[revTPSS] tetragonal CoFe2Ni (P4/mmm, #123): N(E) within ~0.2 eV of EF = 0.919 states/eV per atom, average electron speed at the Fermi level = 3.313 10⁵ m/s, near-EF spin polarization = -54.79 %, highest spin magnetic moment among all atomic sites = 2.538 Bohr magnetons
[GGA-PBEsol] cubic GeMn (P213, #198): crystallographic density Dx = 8.250 g/cm³, average nearest-neighbor distance ⟨dNN⟩ = 2.387 Å, unit-cell edge length a = 4.683 Å, avg. NN distance at the Mn site (13 neighbors) = 2.679 Å; vs measured: a = 4.769 Å (B20 cubic, 10 K, neutron powder diffraction)
[GGA-PBEsol] cubic Ga4PSb3 (P-43m, #215): B0 = 58 GPa
[HSE03] monoclinic Nb2O5 (C2/m, #12): theoretical lowest direct bandgap = 3.892 eV; vs measured: Nb2O5 (orthorhombic, Pbam): band gap = 3.5 eV
[GGA-PBE] tetragonal Ga3Rb (I-4m2, #119), -1.2% biaxial strain parallel to (100): mean atomic volume = 25.9 Å3/atom
[DFT-LDA] In3Al3PAs5 (P3m1): unit-cell edge length a = 4.103 Å, lattice parameter c = 20.13 Å, crystallographic density Dx = 4.701 g/cm³, average nearest-neighbor distance ⟨dNN⟩ = 2.472 Å, shortest In–neighbor distance in the first coordination shell = 2.561 Å, first-shell In bond distance (max.) = 2.614 Å
[GGA-PBEsol] fcc Ag: B0 = 119 GPa; vs measured: bulk modulus = 100 GPa (approximate value)
[r²SCAN] hexagonal NbS2Sn (P63/mmc, #194), under 3 GPa: unit-cell edge length a = 3.299 Å, lattice parameter c = 17.23 Å, crystallographic density Dx = 5.638 g/cm³, average nearest-neighbor distance ⟨dNN⟩ = 2.533 Å, shortest Nb–neighbor distance in the first coordination shell = 2.461 Å, first-shell Nb bond distance (max.) = 2.461 Å; vs measured: NbS2Sn (P63/mmc) at ambient pressure: density = 5.51 g/cm³ (X-ray density, X-ray powder diffraction); NbS2Sn (hexagonal, Sn-intercalated NbS2, P63/mmc) at ambient pressure: a = 3.324, c = 17.37 Å
[r²SCAN] monoclinic AlAs8Ga7 (Pm, #6): mean atomic volume = 22.8 Å3/atom
[GGA-PBEsol] cubic FeNi (Pm-3m, #221): mean atomic volume = 11.2 Å3/atom; vs measured: FeNi (P4/mmm): volume = 11.49 Å³/atom (diffraction)
[DFT-LDA] tetragonal Pt2Si (I4/mmm, #139): N(E) within ~0.2 eV of EF = 0.243 states/eV per atom, average electron speed at the Fermi level = 10.66 10⁵ m/s
[PET-OMat-S (machine-learned potential)] D03 Fe3Ga (Fm-3m): Voigt–Reuss–Hill shear modulus = 38.15 GPa, VRH-averaged elastic modulus E = 102.0 GPa, C11 = 105.2 GPa, C12 = 103.7 GPa, C44 = 123.6 GPa, polycrystalline Poisson's ratio ν (Hill average) = 0.337
[HSE06@PBE] monoclinic GeMg3O4 (C2/m, #12): theoretical Eg = 2.78 eV
[DFT-LDA] WMoS2Se2 (P-6m2): mean atomic volume = 18.3 Å3/atom
[PET-OMat-S (machine-learned potential)] MnFeCo6 (P4/mmm): B0 = 92 GPa
[PET-OMAD-S (machine-learned potential)] trigonal NNbTa (P3m1, #156): formation enthalpy = -0.97 eV atom⁻¹
[MACE-MPA-0 (machine-learned potential)] orthorhombic Fe2Ni4PdPt (Pmmm, #47): mean atomic volume = 12.5 Å3/atom
[r²SCAN] MoReS2Te2, nanosheet, uniaxial Δa/a0 = +2.4%, with a the shortest lattice vector: N(E) within ~0.2 eV of EF = 0.546 states/eV per atom
[r²SCAN] β-Sn3N4 (P63/m), -2% biaxial strain in the (0001) plane: perpendicular strain ε⊥ along the (0001) normal = 1.212 %
[rev-vdW-DF2] orthorhombic AlB3N3P (Imm2, #44), under 3 GPa: theoretical Eg = 1.00 eV
[LAK] orthorhombic Co2RuSi3V3 (Imm2, #44), +2.4% biaxial strain parallel to (001): theoretical Eg = 0.00 eV
[DFT-LDA] AgAlC2O6 (R-3): crystallographic density Dx = 4.373 g/cm³, average nearest-neighbor distance ⟨dNN⟩ = 1.457 Å, unit-cell edge length a = 4.639 Å, lattice parameter c = 15.58 Å, avg. NN distance at the Ag site (6 neighbors) = 2.410 Å
[DFT-LDA] MoSiC2 (P63mc): N(E) within ~0.2 eV of EF = 0.348 states/eV per atom
[PET-OMAD-S (machine-learned potential)] cubic AgBiCl6Cs2 (Fm-3m, #225), under 4 GPa: mean atomic volume = 27.4 Å3/atom; vs measured: AgBiCl6Cs2 (Fm-3m) at ambient pressure: volume = 31.43 Å³/atom (293 K, diffraction)
[GGA-PBE] trigonal In2NP (P3m1, #156): mean atomic volume = 21.0 Å3/atom
[HSE06@PBE] B4 MgO, +1.12% shear, axes [1-100] and [11-20]: theoretical Eg = 5.07 eV; vs measured: unstrained MgO (rock-salt, Fm-3m): band gap = 8.0 eV (approximate value)
[SevenNet-0+D3(BJ) (machine-learned potential)] trigonal Se3TeZn4 (P3m1, #156): Voigt–Reuss–Hill shear modulus = 18.76 GPa, VRH-averaged elastic modulus E = 50.98 GPa, C11 = 86.81 GPa, C12 = 52.70 GPa, C13 = 40.29 GPa, C33 = 100.4 GPa
[GGA-PBEsol] orthorhombic AlCo2Ir (Immm, #71): magnetization M = 0.84 μB/atom
[DFT-LDA] tetragonal Ba2O6SnZr (P4/mmm, #123), under uniaxial strain of -1.5% in the [001] direction: theoretical Eg = 2.48 eV; vs measured: unstrained BaZr0.5Sn0.5O3 (alloy, Pm-3m): band gap = 4.2 eV (UV-vis diffuse reflectance at room temperature)
[r²SCAN] monoclinic PdPtSe4 (P21/c, #14), under uniaxial strain of +1% in the [010] direction: theoretical Eg = 0.21 eV
[LAK] rutile F2Ni (P42/mnm, #136): theoretical lowest direct bandgap = 3.461 eV; vs measured: band gap = 9.0 eV
[optB88-vdW] SrC2N2S2 (C2/c), -3% biaxial strain in the (001) plane: theoretical Eg = 3.80 eV